LaVOSe2 (C2/m): calculated and measured properties

Volume
- calculated, SevenNet-l3i5 (machine-learned potential): 20.01 Å³/atom
- calculated, PBEsol: 18.51 Å³/atom
- calculated, r²SCAN+rVV10: 19.16 Å³/atom
- calculated, r2SCAN: 19.4 Å³/atom
- expt.: 19.20 Å³/atom (293 K, diffraction)